DFT results

We ran PBEsol+D3(BJ)-ATM on MgGa2Se4 in P-42m and found that its formation energy from the elements is -0.71 eV per atom.
We ran DFT-PBEsol on Mg2ZnBN3 in P63/mmc and found that its elastic constant C13 is 58.90 GPa, its elastic constant C33 is 252.7 GPa, its elastic constant C44 is 21.99 GPa, its Poisson's ratio (Hill) is 0.348, its longitudinal sound velocity vl (polycrystalline) is 7.191 km/s and its transverse acoustic velocity vT in polycrystalline form is 3.473 km/s.
When CsRbGeBrCl3 in Imm2 is calculated with hybrid DFT (HSE06), the formation energy from the elements is -1.52 eV per atom.
When Sr2HfSe4 in Pbam, orthorhombic (on the lattice of Sr2HfS4) is calculated with DD-RSH-CAM, the calculated band-gap energy is 1.83 eV.
When L12 TiPd3 in Pm-3m (+1.5% biaxial strain in the (111) plane, other dimensions held) is calculated with DFT-PBEsol (remark: without LO-TO splitting), the ω_max(Γ) is 209 1/cm.
We ran evGW0@r2SCAN on Pb3SSe2 in I4/mmm, tetragonal and found that its calculated band-gap energy is 0.67 eV.
We ran DFT-PBEsol on RuNiCuGa in F-43m, cubic (remark: without LO-TO splitting) and found that its ω_max(Γ) is 246 1/cm.
When NbNi2 in I4/mmm is calculated with vdW-DF3-opt1, the atomic volume is 12.9 Å³ per atom.
When K2O in P42/mnm is calculated with PBEsol+D3(BJ), the effective mass of electrons is 0.38 mₑ.
We ran DSH on barium carbonate in Imm2, orthorhombic and found that its calculated min. direct gap is 8.400 eV.
When dibismuth tritelluride in R-3c, rhombohedral is calculated with DFT-PBEsol, the atomic volume is 37.3 Å³ per atom. When Bi2Te3 (R-3m) is measured, the volume is 33.95 Å³/atom (diffraction).
When alpha-titanium is calculated with MS1, the atomic volume is 17.4 Å³ per atom. Experimentally, Ti (P63/mmc) has a volume of 17.66 Å³/atom (diffraction).